Formula  Symmetry  System  Functional  Volume [Å³/atom]  expt.
BaP3  C2/m  +1% biaxial strain in the (100) plane  DFT-r2SCAN  25.2  -
NaLi2P  R3m  -  DFT (LDA)  18.4  -
ordered ZnS0.25Te0.75  Amm2, #38  -  r2SCAN+D3(BJ)  25.7  -
SrNi2Cu3  P6/mmm, #191  -  MS0  14.7  -
Sn3InO  Pm-3m, #221  biaxial ε∥ = -1%, (001) plane  DFT (LDA)  21.7  -
BaPb2S3  Immm, #71  -  BLYP  31.1  -
W  Pm-3n, #223  -  BEEF-vdW  16.4  volume 16.42 Å³/atom (diffraction)
rock-salt GaTe  -  -  OFR2  24.3  GaTe (C2/m): volume 29.94 Å³/atom (diffraction)